Task: estimate the PET-OMat-S (machine-learned potential) result for monoclinic Ge2Si (C2/m) (at 2 GPa).
Answer: volume 21.9 Å³/atom

Q: What does DFT-PBEsol give for SnSi2O6 (C222)?
A: The volume is 16.3 Å³/atom.

Task: estimate the DFT-PBE result for rutile-type IrO2.
Answer: volume 10.8 Å³/atom
When it is measured, the volume is 10.68 Å³/atom (diffraction).

Task: estimate the DFT-PBE result for MoW2N3 (I4/mmm).
Answer: volume 10.4 Å³/atom

Q: What does DFT-r2SCAN give for A15 Mo3Ga (uniaxially strained by +0.75% along [001])?
A: The volume is 15.2 Å³/atom.
As measured, unstrained Mo3Ga (Pm-3n) has a volume of 15.05 Å³/atom (45 K, diffraction).

Q: What does MACE-MPA-0 (machine-learned potential) give for orthorhombic KScZr2O6 (Amm2) (at 8 GPa)?
A: The volume is 13.9 Å³/atom.

Task: estimate the PET-OMAD-S (machine-learned potential) result for tetragonal Ru2Ir2Cu3Al7 (P4mm) (+1.2% equibiaxial strain in (100)).
Answer: volume 13.2 Å³/atom

Task: estimate the DFT-r2SCAN result for trigonal La2YLuO6 (P3m1).
Answer: volume 14.6 Å³/atom

Q: What does DFT-PBE give for rhombohedral Mg2Zn3O5 (R3m) (uniaxially strained by -1% along [0001])?
A: The volume is 12.2 Å³/atom.

Q: What does DFT-r2SCAN give for HfZr3C4 (Pm-3m) (+2% uniaxial strain along [111])?
A: The volume is 13.1 Å³/atom.

Q: What does MACE-MPA-0 (machine-learned potential) give for AlB5N6 (P3m1)?
A: The volume is 6.7 Å³/atom.

Task: estimate the MACE-MPA-0 (machine-learned potential) result for monoclinic Mg3Zn5Te8 (Pm).
Answer: volume 31.7 Å³/atom